DFT results

| compound | space group | case | experiment | method | remark | result |
|---|---|---|---|---|---|---|
| tetragonal Cd1 H6 Sr2 | I4/mmm, tetragonal | - | - | DFT (LDA) | - | formation enthalpy -0.46 eV atom⁻¹ |
| monoclinic Ac1 Ba2 I2 La1 O4 | Cm, monoclinic | - | - | HSE03 | doubtful: it includes the strain energy of another functional's geometry | energy measured from that of the Amm2 ordering with an unlike-pair fraction of 53% -5.465 meV atom⁻¹ |
| rhombohedral Cd3 Hg2 S1 Te4 | R3m, rhombohedral | - | - | Stillinger-Weber (force field) | without LO-TO splitting | highest phonon wavenumber at q = 0 (without LO–TO splitting) 329 cm-1 |
| α-Li3N | - | -1% biaxial strain in the (0001) plane | unstrained Li3N (P6/mmm): static permittivity 6 (along c, infrared reflectivity) | r²SCAN+D4 | - | low-frequency dielectric constant 9.6 |
| Al3BiTe2 | I4/mmm | on the lattice of In3BiTe2 | - | optB88-vdW | - | mean density of states in a window of roughly ±0.2 eV centred on EF 0.455 states/eV per atom |
| FrNa2LiCu2P2 | C2/m | at 2 GPa | - | DFT (PBEsol) | - | longest P bond length in the first coordination shell 2.426 Å; volume change -10.81 % |
| monoclinic Ge1 Mg3 O8 Sn4 | Pm, monoclinic | at 4.5 GPa | - | rev-vdW-DF2 | - | length of lattice vector a 6.076 Å; b-axis length 3.357 Å; c-axis length 11.68 Å; density ρ 5.220 g/cc; mean NN distance 2.023 Å; distance from magnesium to the closest atom in its first coordination shell 1.921 Å |
| InPTe | C2/m | - | - | HSEsol | - | calculated bandgap energy 0.00 eV |